First-principles data

Tl₃Sm₅ (I4/mcm, No. 140) by DFT-PBE => V/N 30.3 Å^3/atom
Sn₃Ac₂Ca₃ (P6₃/mcm, No. 193) by r2SCAN+rVV10 => V/N 36.2 Å^3/atom
AgBr (P-3m1) by DFT-HSE06 => V/N 26.9 Å^3/atom [expt.: AgBr (Fm-3m): volume = 24.04 Å³/atom (diffraction)]
LuBrF (R-3m, No. 166) by r2SCAN+rVV10 => V/N 20.9 Å^3/atom
HfFeCl₆ (P-31c, No. 163) by r2SCAN+U+rVV10 => V/N 24.8 Å^3/atom [expt.: volume = 25.10 Å³/atom (diffraction)]
Pd₃Sb (I4/mmm, No. 139) by DFT-r2SCAN => V/N 16.2 Å^3/atom
Hg₂AgXe₂I₅ (P1, No. 1) by r2SCAN+D4 => V/N 45.3 Å^3/atom
Fe₂MnS₄ (C2, No. 5) by DFT-r2SCAN => V/N 22.6 Å^3/atom
GaPt₃ (I-4, No. 82) by DFT-r2SCAN => V/N 15.3 Å^3/atom [expt.: GaPt3 (P4/mbm): volume = 14.76 Å³/atom (diffraction)]
Hf₂Pa₂ThP₅ (R-3m, No. 166) by DFT-r2SCAN => V/N 20.8 Å^3/atom
Mn₂SbN₃ (Amm2, No. 38) by DFT-PBE => V/N 12.7 Å^3/atom
Rb₂SbCl₆ (P4/mmm, No. 123) by DFT-r2SCAN => V/N 30.0 Å^3/atom [expt.: Rb2SbCl6 (Fm-3m): volume = 28.96 Å³/atom (293 K, diffraction)]
Be₃Fe (P6₃/mmc, No. 194) by DFT-PBE => V/N 8.4 Å^3/atom
TiSi2S4Br3 (Imma) by r2SCAN+rVV10 => V/N 26.9 Å^3/atom
CmHfTa₃C₅ (R3m, No. 160) by DFT-HSE06 => V/N 12.2 Å^3/atom
Cs₂Po (Pnma, No. 62) by r2SCAN+rVV10 => V/N 51.0 Å^3/atom
InCu₂Gd₂ (P4/mbm, No. 127) by DFT-r2SCAN => V/N 21.6 Å^3/atom
half-Heusler GaLiSi by DFT-r2SCAN => V/N 16.5 Å^3/atom [expt.: volume = 18.83 Å³/atom (diffraction)]
RhLaTe (F-43m, No. 216) by DFT-r2SCAN => V/N 25.5 Å^3/atom
CrGdF₆ (Fm-3m, No. 225) by r2SCAN+U => V/N 17.5 Å^3/atom
AgCs₂Cl₄ (I4/mmm, No. 139) by HSEsol => V/N 31.8 Å^3/atom
SnZrF₈ (Cmmm, No. 65) by r2SCAN+rVV10 => V/N 12.9 Å^3/atom
SrMoN2 (P63/mmc) by DFT-r2SCAN => V/N 12.3 Å^3/atom
PO₂Cl₃ (P2₁, No. 4) by DFT-r2SCAN => V/N 26.2 Å^3/atom